- CsCr2F6 (space group Fd-3m): DFT (PBE) largest atomic magnetic moment 2.83 μB, volume magnetization μ_0M 0.55 T, magnitude of the spin polarisation P at the Fermi energy 100 %, magnetic energy difference ΔE = E_other − E_FM (lowest-energy other order) 29 meV per magnetic atom
- Cr5O9Cl6 (space group R3): r²SCAN+rVV10 largest atomic magnetic moment 2.23 μB, magnetic energy difference ΔE = E_other − E_FM (lowest-energy other order) -14 meV per magnetic atom
- NbRbCl3 (space group #194): DFT (PBE) largest atomic magnetic moment 1.12 μB, volume magnetization μ_0M 0.00 T, magnetic energy difference ΔE = E_other − E_FM (lowest-energy other order) -132 meV per magnetic atom
- Co2La2Te (space group #194): r2SCAN meta-GGA (remark: the magnetic order is undecided) largest atomic magnetic moment 1.75 μB, volume magnetization μ_0M 0.21 T, magnitude of the spin polarisation P at the Fermi energy 27 %, magnetic energy difference ΔE = E_other − E_FM (lowest-energy other order) 2 meV per magnetic atom
- TiMn2O6 (space group #136): r2SCAN meta-GGA largest atomic magnetic moment 2.41 μB, volume magnetization μ_0M 0.00 T, magnetic energy difference ΔE = E_other − E_FM (lowest-energy other order) -34 meV per magnetic atom
- Mn6Lu5C9 (space group #217): r2SCAN meta-GGA largest atomic magnetic moment 1.87 μB, volume magnetization μ_0M 0.00 T, magnitude of the spin polarisation P at the Fermi energy 0.0 %, magnetic energy difference ΔE = E_other − E_FM (lowest-energy other order) -167 meV per magnetic atom
- TaHfMnO6 (space group #7): DFT (PBE) largest atomic magnetic moment 3.19 μB, volume magnetization μ_0M 0.00 T, magnetic energy difference ΔE = E_other − E_FM (lowest-energy other order) -1.8 meV per magnetic atom
- α-CoI2: r²SCAN+U+rVV10 largest atomic magnetic moment 2.62 μB, volume magnetization μ_0M 0.00 T, magnetic energy difference ΔE = E_other − E_FM (lowest-energy other order) -4 meV per magnetic atom
- FeMnLi2O4 (space group #2): r²SCAN+U largest atomic magnetic moment 3.93 μB, volume magnetization μ_0M 0.00 T, magnetic energy difference ΔE = E_other − E_FM (lowest-energy other order) -83 meV per magnetic atom
- FeF3 (space group #155): r²SCAN+U largest atomic magnetic moment 4.07 μB, volume magnetization μ_0M 0.20 T, magnetic energy difference ΔE = E_other − E_FM (lowest-energy other order) -130.9 meV per magnetic atom; vs experiment: FeF3 (R-3c): saturation magnetisation = 0.004 T (300 K); FeF3 (pyrochlore, Fd-3m): ordered moment = 3.32 μB (for Fe, neutron diffraction)
- K4Cr3O6Br7 (space group P-1): r2SCAN meta-GGA largest atomic magnetic moment 2.37 μB, volume magnetization μ_0M 0.07 T, magnetic energy difference ΔE = E_other − E_FM (lowest-energy other order) 0.0 meV per magnetic atom
- TaUCN (space group #62): r2SCAN meta-GGA largest atomic magnetic moment 1.27 μB, volume magnetization μ_0M 0.00 T, magnitude of the spin polarisation P at the Fermi energy 0.0 %, magnetic energy difference ΔE = E_other − E_FM (lowest-energy other order) -6 meV per magnetic atom
- MnTmGe (space group #129): r2SCAN meta-GGA (remark: 4f moments left out) largest atomic magnetic moment 3.70 μB, volume magnetization μ_0M 0.00 T, magnitude of the spin polarisation P at the Fermi energy 0.0 %, magnetic energy difference ΔE = E_other − E_FM (lowest-energy other order) -81 meV per magnetic atom
- Sr3Cu2Fe2O5Se2 (space group I4/mmm): r2SCAN meta-GGA largest atomic magnetic moment 3.59 μB, volume magnetization μ_0M 0.00 T; vs experiment: ordered moment = 3.6 μB (for Fe, 2 K, neutron powder diffraction)
- YGd2H4 (space group #166): r2SCAN meta-GGA largest atomic magnetic moment 7.02 μB, volume magnetization μ_0M 0.00 T, magnitude of the spin polarisation P at the Fermi energy 0.0 %, magnetic energy difference ΔE = E_other − E_FM (lowest-energy other order) -69 meV per magnetic atom
- Li3AgF6 (space group R-3): r2SCAN meta-GGA largest atomic magnetic moment 0.96 μB, volume magnetization μ_0M 0.00 T, magnetic energy difference ΔE = E_other − E_FM (lowest-energy other order) -4 meV per magnetic atom
- MnLaBaO4 (space group #107): r²SCAN+U+rVV10 (remark: the magnetic order is undecided) largest atomic magnetic moment 3.40 μB, volume magnetization μ_0M 0.47 T, magnitude of the spin polarisation P at the Fermi energy 100 %, magnetic energy difference ΔE = E_other − E_FM (lowest-energy other order) 3 meV per magnetic atom
- Fe2B7 (space group C2/m): r2SCAN meta-GGA (remark: the magnetic order is undecided) largest atomic magnetic moment 1.54 μB, volume magnetization μ_0M 0.18 T, magnitude of the spin polarisation P at the Fermi energy 0.0 %, magnetic energy difference ΔE = E_other − E_FM (lowest-energy other order) 0.0 meV per magnetic atom
- BeMg3Y3Si2 (space group #189): r2SCAN meta-GGA largest atomic magnetic moment 0.05 μB, volume magnetization μ_0M 0.03 T, magnitude of the spin polarisation P at the Fermi energy 23 %, magnetic energy difference ΔE = E_other − E_FM (lowest-energy other order) 1.5 meV per magnetic atom
- zinc-blende MnS: DFT (PBE) largest atomic magnetic moment 3.83 μB, volume magnetization μ_0M 0.00 T, magnetic energy difference ΔE = E_other − E_FM (lowest-energy other order) -331 meV per magnetic atom; vs experiment: ordered moment = 5 μB (β, for Mn, 4.7 K)
- PdCuCsF6 (space group #15): r2SCAN meta-GGA largest atomic magnetic moment 0.73 μB, volume magnetization μ_0M 0.00 T
- Ag2Cs7Cl10 (space group #119): r²SCAN+rVV10 (remark: the magnetic order is undecided) largest atomic magnetic moment 0.14 μB, volume magnetization μ_0M 0.01 T, magnitude of the spin polarisation P at the Fermi energy 28 %, magnetic energy difference ΔE = E_other − E_FM (lowest-energy other order) 0.0 meV per magnetic atom
- MgCr2O4 (space group Fd-3m): r²SCAN+U largest atomic magnetic moment 2.44 μB, volume magnetization μ_0M 0.00 T, magnetic energy difference ΔE = E_other − E_FM (lowest-energy other order) -25.6 meV per magnetic atom; vs experiment: ordered moment = 2.63 μB (for Cr, 4.2 K)
- L10 PtNi (space group #123): DFT (PBE) largest atomic magnetic moment 0.76 μB, volume magnetization μ_0M 0.47 T, magnitude of the spin polarisation P at the Fermi energy 64 %, magnetic energy difference ΔE = E_other − E_FM (lowest-energy other order) 25 meV per magnetic atom; vs experiment: Ni0.5Pt0.5 (alloy, Fm-3m): ordered moment = 0.28 μB (for Ni, magnetic diffuse neutron scattering); PtNi (disordered, Fm-3m): saturation moment per atom = 0.25 μB (disordered, vibrating sample magnetometer)
- BeCoZr4 (space group #97): r2SCAN meta-GGA (remark: the magnetic order is undecided) largest atomic magnetic moment 0.62 μB, volume magnetization μ_0M 0.02 T, magnitude of the spin polarisation P at the Fermi energy 8 %, magnetic energy difference ΔE = E_other − E_FM (lowest-energy other order) 0.0 meV per magnetic atom
- Mn7S2Cl10 (space group #10): r²SCAN+U+rVV10 (remark: the magnetic order is undecided) largest atomic magnetic moment 4.50 μB, volume magnetization μ_0M 0.70 T, magnetic energy difference ΔE = E_other − E_FM (lowest-energy other order) -18 meV per magnetic atom
- SrFeScO4 (space group P21/m): r²SCAN+U+rVV10 largest atomic magnetic moment 3.99 μB, volume magnetization μ_0M 0.00 T, magnetic energy difference ΔE = E_other − E_FM (lowest-energy other order) -5.3 meV per magnetic atom
- Sr4Fe2Ti2O11 (space group Cmmm): r²SCAN+U largest atomic magnetic moment 3.76 μB, volume magnetization μ_0M 0.00 T, magnetic energy difference ΔE = E_other − E_FM (lowest-energy other order) -125 meV per magnetic atom
- FeCa4O5 (space group #166): r²SCAN+U+rVV10 largest atomic magnetic moment 3.53 μB, volume magnetization μ_0M 0.00 T, magnetic energy difference ΔE = E_other − E_FM (lowest-energy other order) -13 meV per magnetic atom
- ganomalite (MnPb9Ca5Si9O33): r2SCAN meta-GGA (remark: the magnetic order is undecided) largest atomic magnetic moment 4.28 μB, volume magnetization μ_0M 0.07 T
- Ni3Lu7 (space group #186): DFT (PBE) largest atomic magnetic moment 0.06 μB, volume magnetization μ_0M 0.04 T, magnitude of the spin polarisation P at the Fermi energy 28 %, magnetic energy difference ΔE = E_other − E_FM (lowest-energy other order) 1.2 meV per magnetic atom
- KRuF6 (space group R-3): r2SCAN meta-GGA largest atomic magnetic moment 1.62 μB, volume magnetization μ_0M 0.00 T, magnetic energy difference ΔE = E_other − E_FM (lowest-energy other order) -2 meV per magnetic atom